When 4H-SiC (P63mc) is calculated with DFT-PBE, the calculated min. direct gap is 3.348 eV. As measured, SiC (cubic, F-43m) has a smallest direct gap of 6.0 eV (300 K).
We ran DFT-r2SCAN on TiAl₂SrO₆ (P4/mmm, #123) (on the lattice of SrAl2HfO6) and found that its calculated min. direct gap is 1.005 eV.
When cubic SrTiO3 (Pm-3m) is calculated with DFT-PBEsol, the calculated min. direct gap is 2.168 eV. Experimentally, it has a smallest direct gap of 3.75 eV (cubic perovskite, Γ-Γ).
When SnSiO₄ (F4̄3m, #216) is calculated with DFT-HSE06, the calculated min. direct gap is 4.878 eV.
When scheelite-type silver perrhenate is calculated with DFT-r2SCAN, the calculated min. direct gap is 2.571 eV.
We ran DFT-PBE on Ga₃InAs₄ (R3m, #160) (on the lattice of InGa3P4) and found that its calculated min. direct gap is 0.390 eV. As measured, In0.25Ga0.75As (alloy, F-43m) has a band gap of 1.18 eV (film, strained on GaAs, optical measurement).
When tin nitride (Sn₃N₄) (P31c, #159) is calculated with HSE06@PBE, the calculated min. direct gap is 1.182 eV. In experiments on Sn3N4 (γ, spinel, Fd-3m), the band gap is 1.6 eV (direct, approximate).
We ran DFT-r2SCAN on ScTlZnO₄ (R3m, #160) and found that its calculated min. direct gap is 1.422 eV.
We ran DFT-r2SCAN on SnZrBa₂O₆ (P4/mmm, #123) (on the lattice of Pb2ZrSnO6) and found that its calculated min. direct gap is 4.319 eV. In experiments on unstrained BaZr0.5Sn0.5O3 (alloy, Pm-3m), the band gap is 4.2 eV (UV-vis diffuse reflectance at room temperature).
When zincblende zinc telluride (-1.5% biaxial strain in the (001) plane) is calculated with HSE06@PBE, the calculated min. direct gap is 1.938 eV. In the lab, unstrained ZnTe (cubic, F-43m) shows a band gap of 2.26 eV (300 K).
We ran HSE06@PBE on Mo₃WTe₈ (Pmm2, #25) and found that its calculated min. direct gap is 1.290 eV.
We ran GW (G0W0 from PBEsol) on wurtzite aluminum arsenide (P6₃mc, #186) and found that its calculated min. direct gap is 2.512 eV. In experiments on AlAs (phase not stated), the smallest direct gap is 3.13 eV (4 K).